Computed values

tantalum(V) nitride in Cmcm, under uniaxial strain of -3% in the [100] direction by r²SCAN => cell volume per atom 13 Å^3/atom; vs experimental value: unstrained Ta3N5 (Cmcm): volume 12.73 Å³/atom (diffraction)
Mo2ReS4Se2 in Cm, (001)-plane biaxial strain: +1.5%, cell clamped out of plane by r²SCAN+D3(BJ) => ⟨d_NN⟩ 2.414 Å, shortest bond length from Se to its first coordination sphere 2.524 Å, first-shell Se bond distance (max.) 2.535 Å
L12 PtNi3 in Pm-3m, sheared by +3.6% between the [110] and [001] axes by r²SCAN => net magnetization 0.7 Bohr magnetons per atom; vs experimental value: unstrained PtNi3 (Cu3Au type (L1_2), ordered, Pm-3m): saturation moment per atom 0.38 μB (annealed, ordered; extrapolated to 0 K)
NiPtAgCuTi4 in Pmm2 by EAM (force field) (remark: doubtful: it relaxed to a cell whose proportions differ from the given one's by over 8%) => cell volume per atom 16 Å^3/atom
3R-tantalum diselenide, pressurized to 8 GPa by SCAN => density of states within about 0.2 eV of the Fermi energy 0.722 states/eV per atom, average electron speed at the Fermi level 3.141 10⁵ m/s
Ti8CoPd3 in P4/mmm by r²SCAN => density of states within about 0.4 eV of the Fermi energy 0.683 states/eV per atom, electron spin polarization in an energy window around E_F 2.55 %, highest spin moment of any atom 1.190 Bohr magnetons
RbAg2TlSe2 in P-3m1 by LDA (remark: doubtful: the gap is so narrow that the bands may be crossed or inverted) => computed E_g^dir 0.049 eV
Al6PSb5 in Pmmm, pressurized to 3 GPa by PBEsol => cell volume per atom 20 Å^3/atom